Computed values

According to r2SCAN meta-GGA, MnGaNO (Pca21) (on the lattice of ZnGaNO) has a net magnetic moment μ of 1.25 Bohr magnetons per atom.
Experimentally, AuNaSe2 (P21/c) has a volume of 23.74 Å³/atom (diffraction). According to MACE-MPA-0 (machine-learned potential), AuNaSe₂ (C2/m, #12) has a volume per atom of 27.7 Å³/atom.
When ZrSi2 (Cmcm) is measured, the Young's modulus is 268 GPa (293 K) and the Poisson's ratio is 0.22. According to HSE06 hybrid DFT, ZrSi2 (Cmcm) has a DOS within ~0.2 eV of E_F of 0.223 states/eV per atom, a VRH shear modulus G of 108.4 GPa, an E_VRH of 257.1 GPa, a Voigt-Reuss-Hill Poisson ratio ν_VRH of 0.186, a longitudinal sound speed in the polycrystalline material of 7.549 km/s and an aggregate shear-wave velocity V_S of 4.688 km/s.
At the EV93 level, F₂GaH₄Lu (I4/mmm, #139) (remark: doubtful) shows a m_e* of 0.43 mₑ.